Formula, Space group, Theory, Cell volume per atom [Å³ per atom], observed
ZrCoGe, "Pnma, #62", r2SCAN, 15.6, -
Pd2Sn, "P63/mmc, #194", r2SCAN, 16.8, -
Ag3Te2Se4, C2/m, r²SCAN+rVV10, 25.0, -
Fe3CoPt4, "Pmma, #51", r2SCAN, 13.8, -
NiRu2B2, "P4/mbm, #127", r2SCAN, 9.6, -
C5H9NO3S, "P212121, #19", r²SCAN+rVV10, 8.9, "volume = 9.76 Å³/atom (298 K, diffraction)"
Na2TlGdO4, "Fmmm, #69", r2SCAN, 13.8, -
Ca2MgSb2, "P21/c, #14", r²SCAN+rVV10, 29.8, -
Y2AuZn4Al3, P-4m2, r2SCAN, 18.4, -
HfPd2, Cmcm, r2SCAN, 16.7, -
Ag2CoGaF7, "Imma, #74", r²SCAN+U, 13.2, -
SrCa4Rh2, Ima2, r2SCAN, 31.4, -
HgCdIn2I4, "C2/m, #12", r²SCAN+rVV10, 34.6, -
C5H10Cl2CuN4, "P-1, #2", r²SCAN+rVV10, 10.7, "volume = 11.46 Å³/atom (293 K, diffraction)"
Sr3Ca5, "R-3m, #166", r2SCAN, 48.1, -
Ti3PdIn4, "P4/mmm, #123", r2SCAN, 18.8, -